3C-SiC (space group F-43m) by Tersoff (force field) → volume 10 Å³ per atom; vs measured: volume = 10.35 Å³/atom (diffraction)
griceite (FLi), under 1.5 GPa pressure by r²SCAN → volume 8 Å³ per atom; vs measured: FLi (Fm-3m) at ambient pressure: volume = 8.17 Å³/atom (diffraction)
matlockite-type CaClF, under 2 GPa pressure by LDA → volume 16 Å³ per atom; vs measured: CaClF (P4/nmm) at ambient pressure: volume = 17.23 Å³/atom (diffraction)
Al₂NbTa (space group I4/mmm, #139) by PBEsol → volume 16 Å³ per atom